Benchmark for V6Si5 (Ibam)

Formation energy
- measured: -557 kJ/mol, or -0.525 eV per atom (formation enthalpy, give or take 0.021)
- measured: -542 kJ/mol, or -0.511 eV/atom (formation enthalpy, 298 K, Knudsen effusion mass spectrometry)
- calculated, DFT-PBEsol: -0.611 eV/atom
- calculated, DFT-r2SCAN: -0.573 eV/atom

Volume
- measured: 13.22 Å³/atom (diffraction)
- calculated, DFT-PBEsol: 12.71 Å³/atom
- calculated, DFT-r2SCAN: 12.93 Å³/atom